Simulation summary

| Formula | Symmetry | Method | Result | lab value |
|---|---|---|---|---|
| stannic oxide | Pnma | r²SCAN+rVV10 | E_f -1.84 eV atom⁻¹ | SnO2 (rutile, P42/mnm): formation enthalpy -138.8 kcal/mol |
| VMnCoGa | F-43m | r2SCAN | E_f -0.19 eV atom⁻¹ | - |
| distrontium silicide | P4/nmm | PBE | total magnetic moment per atom 0.00 Bohr magnetons per atom | - |
| LiCa₂AlGe₂ | P3m1 | r2SCAN | E_f -0.54 eV atom⁻¹ | - |
| silver antimony sulfide | Fd3̄m | HSE06 | total magnetic moment per atom 0.00 Bohr magnetons per atom | - |
| LiHo(CN₂)₂ | Pnma | r²SCAN+rVV10 | incompressibility 49 GPa | - |
| sodium lanthanum titanate | R32 | DD-r²SCANH with spin-orbit coupling | calculated electronic band gap 3.99 eV | - |
| ferric arsenate | Cmcm | r²SCANh | maximum on-site magnetic moment 3.97 Bohr magnetons; saturation magnetization 0.00 T; E(lowest non-FM order) − E(FM) -24 meV per magnetic atom | FeAsO4 (P21/c): ordered moment 4.01 μB (for Fe, 4.2 K, time-of-flight neutron powder diffraction) |
| U₂TiO₆ | C2/c | r2SCAN | calculated min. direct gap 0.60 eV | - |
| BaCdPb | P6₃/mmc | r²SCAN+rVV10 | E_f -0.59 eV atom⁻¹ | - |
| Nd₃Ru₄Os₂P₆ | I4/mmm | r2SCAN | E_f -1.02 eV atom⁻¹ | - |
| Ra₄PbTe₅ | I4/mmm | r²SCAN+rVV10 | mass density 6.51 g cm⁻³; ΔE vs. competing phases 45 meV per atom; E_coh per atom 3.88 eV atom⁻¹ | - |
| NaTi₆Cl₁₆ | P3̄m1 | r²SCAN+rVV10 | calculated electronic band gap 0.00 eV | - |
| LuPtSn | P6̄2m | r²SCAN+rVV10 | total magnetic moment per atom 0.00 Bohr magnetons per atom | - |
| lithium iodide | Fm3̄m | r²SCAN+D4 | E_f -1.37 eV atom⁻¹ | formation enthalpy -270.3 kJ/mol, or -1.401 eV/atom (cubic, 298 K) |
| Rb2Ni2F9 | Pm-3m | r²SCAN+U | atomic volume 16.1 Å^3/atom | - |